Calculated properties

| crystal | symmetry | expt. | method | result |
|---|---|---|---|---|
| CrVO4-type indium orthovanadate | - | - | PBE0 | formation energy from the elements -2.15 eV/atom |
| CeOs4P12 | Im-3 | - | RPBE | isotropic shear modulus 117 GPa; E_iso 285 GPa; orientation-averaged Poisson's ratio 0.218; second-order elastic constant C11 329 GPa; second-order elastic constant C12 88.3 GPa; second-order elastic constant C13 88.3 GPa |
| stannite copper cadmium tin selenide | - | volume = 24.26 Å³/atom (diffraction) | OFR2 | V/N 24.0 Å3/atom |
| Heusler Mn2VAl | Fm-3m | a = 5.897 Å (L2_1 Heusler, polycrystal, 298 K, annealed, X-ray diffraction) | revPBE+D3 | length of lattice vector a 5.728 angstrom |